Calculated properties

At the optB88-vdW level, Al3FePt2Hf3 (No. 189) shows a volume of 17 Å³/atom.
At the MACE-MPA-0+D3(BJ) (machine-learned potential) level, InCuSrS3 (No. 63) (-0.5% uniaxial strain along [001]) shows an energy relative to the unstrained cell of 0.121 meV/atom and a uniaxial stress, positive in tension of -0.384 GPa.
At the r²SCAN+D3(BJ) level, vanadium pentasulfide (No. 11) shows a density of 3.102 g/cm³, a mean distance to the nearest neighbour of 2.151 Å, a lattice constant a of 7.502 Å, a lattice constant b of 4.465 Å, a lattice constant c of 8.383 Å and a β of the conventional cell of 91.94 °. As measured, V2S5 (phase not stated) has a density of 3 g/cm³ (specific gravity).
At the MACE-MPA-0 (machine-learned potential) level, CsRbOsO4 (I-4) shows a volume of 28 Å³/atom.
According to HSE, Mg5CdS6 (No. 156) has an elastic constant C33 of 101.7 GPa, an elastic constant C44 of 17.96 GPa, a Poisson's ratio (Hill average) of 0.345, a longitudinal speed of sound in a polycrystal of 5.852 km/s, a transverse speed of sound in a polycrystal of 2.845 km/s and an elastic Debye temperature of 334.2 K.
According to r²SCAN+D3(BJ), SeO2Cl2 (No. 43) (at 8 GPa) has a longest distance from Se to its first shell of neighbours of 1.603 Å and a change in volume of -25.13 %.
At the r²SCAN level, Cd4MgS3Se2 (No. 160) shows a lattice constant a of 4.196 Å, a lattice constant c of 51.51 Å, a density of 4.619 g/cm³ and a mean distance to the nearest neighbour of 2.546 Å.
According to PET-OMat-S (machine-learned potential), Pb10Ca3Sr3 (No. 5) has a bulk modulus of 28 GPa.
At the AM05 level, hexagonal strontium nickelate (No. 194) (+0.8% biaxial strain in the (11-20) plane) (remark: doubtful) shows a hole mass (harmonic mean over directions) of 3.210 m_e.
At the GGA-PBEsol level, V5Ti4 (No. 139) shows a formation energy of 0.1 eV/atom.
According to r²SCAN+D3(BJ), CH6F6N3As (No. 166) (at 6 GPa) has a lattice constant a of 8.010 Å, a lattice constant c of 14.44 Å, a density of 3.092 g/cm³ and a change in volume of -16.42 %.
According to G0W0+BSE, C2H2N2O (No. 62) (at 3 GPa) has a binding energy of the lowest direct exciton of 2.776 eV, an energy of the lowest bright exciton of 6.117 eV and a refractive index at 589 nm with excitons of 1.669.
At the r²SCAN level, HfIn2Br2I4 (No. 12) (-3% biaxial strain in the (100) plane) shows a hole mass (harmonic mean over directions) of 0.655 m_e, an energy relative to the unstrained cell of 6.406 meV/atom and a mean in-plane stress, positive in tension of -0.932 GPa.
According to GGA-PBEsol, AuYTe2 (No. 166) has a formation energy of -0.7 eV/atom.
According to GW (G₀W₀@PBE), TiS (P-6m2) has a calculated band gap of 0.0 eV.
At the HSE level, CoFe3Mn (No. 107) shows a density of states within about 0.2 eV of the Fermi level of 0.485 states/eV per atom, a spin polarisation near the Fermi level of -56.00 % and a largest spin moment on one atom of 3.407 μB.
According to r²SCAN, In4PdNi2 (No. 166) has a density of 8.438 g/cm³, a mean distance to the nearest neighbour of 2.627 Å, a lattice constant a of 4.123 Å, a lattice constant c of 27.40 Å and a mean distance from the Pd site to its 8 nearest neighbours of 2.739 Å.
At the rev-vdW-DF2 level, PtNO2F6 (Cmmm) (+1.6% uniaxial strain along [010]) shows a density of states within about 0.2 eV of the Fermi level of 0.710 states/eV per atom, a spin polarisation near the Fermi level of -71.44 %, a largest spin moment on one atom of 0.455 μB, an energy relative to the unstrained cell of 0.115 meV/atom and a uniaxial stress, positive in tension of 0.548 GPa.
At the MS1 level, TiMo2Si2C5 (No. 156) shows a density of states within about 0.2 eV of the Fermi level of 0.512 states/eV per atom.
According to GGA-PBEsol, ZnAuSr2 (No. 11) has a density of states within about 0.2 eV of the Fermi level of 0.650 states/eV per atom.
According to HSE, BiZn2CdSb (No. 164) (-0.5% biaxial strain in the (0001) plane) has a calculated band gap of 0.0 eV.
According to GGA-PBEsol, Cu2SrSe2 (No. 15) has a volume of 22 Å³/atom.
At the PBEsol+SOC level, SrMnHgGa2 (P4/mmm) shows a calculated band gap of 0.0 eV.
According to r²SCAN, Pd6CoTa (No. 187) has a volume of 15 Å³/atom.
At the GGA-PBEsol level, CoMnGe (No. 194) shows a lattice constant a of 4.023 Å, a lattice constant c of 5.022 Å, a density of 8.801 g/cm³ and a mean distance to the nearest neighbour of 2.385 Å. In the lab, CoMnGe (P63/mmc) shows a = 4.087, c = 5.316 Å (hexagonal Ni2In-type, X-ray diffraction).
According to DFT-LDA, MoGeO2 (No. 156) has a volume of 12 Å³/atom.
At the vdW-DF-cx level, CdNbI4 (No. 12) shows a volume of 33 Å³/atom.
At the HSE level, HgZn4SeTe4 (No. 107) shows a calculated band gap of 0.0 eV.
According to PET-OMat-S (machine-learned potential), Au5PtCoFe (No. 25) has a bulk modulus of 148 GPa.
According to MACE-MPA-0+D3(BJ) (machine-learned potential), Mg4CsSbAs2 (No. 123) has a volume of 28 Å³/atom.
At the GGA-PBEsol level, yttrium sulfide (No. 11) (on the lattice of Bi2S3) shows a calculated band gap of 1.9 eV. Measurements on unstrained Y2S3 (monoclinic, P21/m) find a band gap of 2.58 eV.
At the optB88-vdW level, AlInAsSb (No. 123) shows a formation energy of 0.0 eV/atom.